Simulation summary

orthorhombic Y4AuAl3 (Pmm2, no. 25) by GGA-PBEsol => DOS within ~0.2 eV of E_F 0.914 states/eV per atom
monoclinic Pb4ZnTe5 (C2/m, no. 12) by MACE-MPA-0 (machine-learned potential) => E_form -0.36 eV per atom
Pd4AuCuSn4 (Pm), +1.2% uniaxial strain along [010] by HSE06 hybrid DFT => V/N 19.0 A^3/atom
ZnCN2 (R-3m), +2% uniaxial strain along [1-100] by HSE06 hybrid DFT => theoretical VBM–CBM gap 3.31 eV [observed: unstrained ZnCN2 (I-42d): band gap 4.32 eV (indirect gap)]
tetragonal distrontium iridium tetroxide (I4/mmm, no. 139) by SevenNet-l3i5 (machine-learned potential) => V/N 14.3 A^3/atom [observed: Sr2IrO4 (I41/acd): volume 13.89 Å³/atom (diffraction)]
rhombohedral Nb2PtCo3 (R-3m, no. 166), +2% uniaxial strain along [1-100] by LDA (VWN) => theoretical VBM–CBM gap 0.00 eV
orthorhombic CoInAl2 (Cmcm, no. 63) by r2SCAN+rVV10 => V/N 15.8 A^3/atom
Mg6MnAs2 (P-62m) by HSE12s => theoretical VBM–CBM gap 0.00 eV
trigonal Hg2ZnTe3 (P-3m1, no. 164) by r2SCAN meta-GGA (remark: doubtful) => DOS within ~0.2 eV of E_F 0.491 states/eV per atom
SrCuSF (P4/nmm), -2.4% uniaxial strain along [001] by PET-MAD-S 1.6 (machine-learned potential) => V/N 16.6 A^3/atom [observed: unstrained SrCuSF (P4/nmm): volume 16.94 Å³/atom (diffraction)]
trigonal Zr2Pt3S5Se5 (P3m1, no. 156) by r2SCAN+D3(BJ) => D_calc 6.870 g cm⁻³, average nearest-neighbor distance 2.518 Å, length of lattice vector a 3.667 Å, cell length c 27.46 Å, Zr-site bond length averaged over the 6 nearest neighbours 2.615 Å
monoclinic Sc2TaC2 (C2/c, no. 15) by r2SCAN meta-GGA => shortest C–X distance (X in the first shell) 2.081 Å, distance from carbon to the furthest atom in its first coordination sphere 2.361 Å
Cu2MgGeSe4 (I-4) by WC (remark: doubtful: it includes the strain energy of another functional's geometry) => E_form -0.41 eV per atom
Gd2Rh3Al (R-3m) by HSE06 hybrid DFT => V/N 18.0 A^3/atom
AgAu3Al4O8 (Imm2) by DFT-LDA => m_e* 0.59 m_e
hexagonal Zr6CrSb2 (P-62m, no. 189), -1% uniaxial strain along [1-100] by DFT-LDA => DOS within ~0.2 eV of E_F 0.920 states/eV per atom